SrPtSb-type PtBaAs by r2SCAN meta-GGA → ΔE_f -1.14 eV/atom
Ba3As2S8 (C2) by r2SCAN meta-GGA → ΔE_f -1.30 eV/atom
Sr3Cr10O16 (Cmm2) by r²SCAN+U → ΔE_f -2.44 eV/atom
isoferroplatinum (Pt3Fe) by r2SCAN meta-GGA → ΔE_f -0.30 eV/atom; vs lab value: formation enthalpy = -82.6 kJ/mol (give or take 0.024)